DFT results

When cubic potassium bromide (KBr) in No. 225 (at the lattice parameters of RbBr) is calculated with PBEsol+SOC, the theoretical direct gap E_g,dir is 3.876 eV. Experiment gives unstrained KBr (Fm-3m) a band gap of 7.5 eV.

When rhombohedral BiSb3S2Te4 in No. 160 (+2.4% equibiaxial strain in (001)) is calculated with r²SCAN+rVV10 (remark: doubtful: the gap is so narrow that the bands may be crossed or inverted), the theoretical direct gap E_g,dir is 0.051 eV.

When monoclinic BiSbSeTe2 in No. 8 is calculated with r²SCAN0, the theoretical direct gap E_g,dir is 1.175 eV.

We ran HSE06@PBE on HfSn3O8 in P-4m2 (at 8 GPa) and found that its theoretical direct gap E_g,dir is 3.025 eV.

We ran LDA+U on rutile ferrous fluoride and found that its theoretical direct gap E_g,dir is 2.302 eV.

We ran MS2 on ScYN2 in P4/mmm and found that its theoretical direct gap E_g,dir is 0.285 eV.

When tetragonal ordered Hf0.5Zr0.25Ti0.25O2 in No. 111 (uniaxially strained by -3% along [110]) is calculated with GLLB-SC, the theoretical direct gap E_g,dir is 5.765 eV.

When rhombohedral sodium thioantimonate(III) (Na3SbS3) in No. 161 (at p = 2 GPa) is calculated with HSE06@PBE, the theoretical direct gap E_g,dir is 3.467 eV.

We ran r²SCAN+rVV10 on GeSb2S2Te2 in R3m (remark: doubtful: the gap is so narrow that the bands may be crossed or inverted) and found that its theoretical direct gap E_g,dir is 0.259 eV.

When rhombohedral strontium nitride chloride (Sr2NCl) in No. 166 (ε_biax = -4.5% in the (0001) plane, all other strains zero) is calculated with WC, the theoretical direct gap E_g,dir is 1.689 eV.

We ran PBEsol+SOC on antifluorite dipotassium selenide (-1.5% equibiaxial strain in (001)) and found that its theoretical direct gap E_g,dir is 2.208 eV.

When TaNb2VO10 in Pm (-0.75% biaxial strain in the (001) plane) is calculated with PBEsol, the theoretical direct gap E_g,dir is 1.802 eV.

We ran HSE06@PBE on rhombohedral Cd2Ge2N3Cl3 in No. 146 and found that its theoretical direct gap E_g,dir is 2.194 eV.

When tetragonal titania (TiO2) in No. 137 (at the lattice parameters of HfO2) is calculated with GW (G0W0@PBE), the theoretical direct gap E_g,dir is 3.211 eV. As measured, unstrained TiO2 (anatase, I41/amd) has a smallest direct gap of 3.98 eV (experiment quoted from earlier work).

When rhombohedral Pb3LaTa3O12 in No. 160 is calculated with WC, the theoretical direct gap E_g,dir is 2.914 eV.

We ran PBE+D3(BJ) on tetragonal Be3MgO4 in No. 121 (-0.5% equibiaxial strain in (100)) and found that its theoretical direct gap E_g,dir is 5.920 eV.

When Na3LiNb4O12 in C2 is calculated with HSE06@PBE, the theoretical direct gap E_g,dir is 5.883 eV.

We ran WC on monoclinic ordered Sn0.5Ge1.5SiN4 in No. 6 (uniaxially strained by +2.4% along [100]) and found that its theoretical direct gap E_g,dir is 2.048 eV.

When rhombohedral InB2P3 in No. 146 (-1% equibiaxial strain in (11-20)) is calculated with PBE, the theoretical direct gap E_g,dir is 0.710 eV.

When monoclinic ordered Cd0.75Zn0.25S0.75Se0.25 in No. 6 (under uniaxial strain of +2.25% in the [010] direction, other dimensions fixed) is calculated with LDA, the theoretical direct gap E_g,dir is 1.207 eV.

When MgSiN2 in P3m1 is calculated with PBE, the theoretical direct gap E_g,dir is 1.460 eV. In the lab, MgSiN2 (Pna21) shows a smallest direct gap of 6.35 eV (film, optical transmittance).

We ran HSE06 on tetragonal H4ScNF4 in No. 140 (at p = 4 GPa) and found that its theoretical direct gap E_g,dir is 8.355 eV.

When perovskite potassium magnesium trifluoride (+2% equibiaxial strain in (001)) is calculated with GW (G0W0@LDA), the theoretical direct gap E_g,dir is 11.75 eV.

When rhombohedral YScB2S6 in No. 148 is calculated with HSE06, the theoretical direct gap E_g,dir is 3.180 eV.

We ran PBEsol on LaTaO4 in P-4m2 and found that its theoretical direct gap E_g,dir is 2.523 eV.

We ran PBE on monoclinic Hg2P3Cl in No. 15 and found that its theoretical direct gap E_g,dir is 1.664 eV.

We ran GW (G0W0@PBEsol) on trigonal ordered Ga0.5Al0.5N in No. 156 (at the lattice parameters of InAlN2) and found that its theoretical direct gap E_g,dir is 2.771 eV.

When chalcopyrite copper aluminum sulfide (uniaxially strained by +4.5% along [100]) is calculated with PBE, the theoretical direct gap E_g,dir is 1.542 eV. As measured, unstrained CuAlS2 (chalcopyrite, I-42d) has a band gap of 3.5 eV (298 K).

When ScIn2GaO6 in P-6m2 (at 6 GPa) is calculated with HSEsol, the theoretical direct gap E_g,dir is 3.532 eV.

When Cs2TlBiBr6 in Fm-3m is calculated with HSE06@PBE, the theoretical direct gap E_g,dir is 2.231 eV.

We ran HSE06@PBE on Li2TaNbO6 in R3 (+0.75% biaxial strain in the (10-10) plane) and found that its theoretical direct gap E_g,dir is 6.071 eV.

When a two-dimensional structure of InSbSTe2 (at the lattice parameters of BiSbSTe2) is calculated with LDA, the theoretical direct gap E_g,dir is 0.717 eV.